When tetrataenite (FeNi) is calculated with LDA, the density of states within about 0.2 eV of the Fermi level is 0.670 states/eV per atom, the mean Fermi velocity is 4.410 10⁵ m/s, the spin polarisation near the Fermi level is -29.10 % and the largest spin moment on one atom is 2.500 μB. Experimentally, Fe0.5Ni0.5 (alloy, Fm-3m) has an ordered moment of 2.54 μB (single crystal, for Fe, 300 K, disordered, neutron scattering).
We ran HSE06 on a freestanding sheet of manganese bromide MnBr₂ (remark: not the ground state) and found that its ionization potential is 7.27 eV.
We ran PBE on ilmenite LiNbO₃ (+2.4% biaxial strain in (0001), no Poisson relaxation) and found that its energy relative to the unstrained cell is 10.90 meV/atom and its mean in-plane stress, positive in tension is 6.321 GPa.
When γ′-Ni₄N is calculated with r2SCAN, the net magnetic moment is 0.38 μB per atom.
We ran r²SCAN+D3(BJ) on Mo1 S1 Se1 (C2/m) (ε_biax = -2% in the (100) plane) and found that its longest distance from Mo to its first shell of neighbours is 2.518 Å and its strain normal to the (100) plane is 0.871 %.
When the aluminum tantalum niobium selenide Al₂TaNbSe₈ (C2/m) (with the lattice vectors of V₂TaNbSe₈) is calculated with LDA, the density of states within about 0.4 eV of the Fermi level is 0.291 states/eV per atom.
We ran PBEsol on EuGe2-type CaSi₂ (ε_biax = -2.25% in the (112̄0) plane) (remark: without LO-TO splitting) and found that its highest zone-center phonon frequency is 458 cm⁻¹. Experiment gives unstrained CaSi2 (layered Zintl phase, R-3m) a highest zone-centre phonon of 415 cm⁻¹ (powder, Raman spectroscopy).
When S1 Se1 W1 (P6̄m2) is calculated with LDA, the calculated band gap is 0.49 eV. When S1 Se1 W1 (P3m1) is measured, the optical gap is 1.84 eV (film, 1 layer, photoluminescence band centre).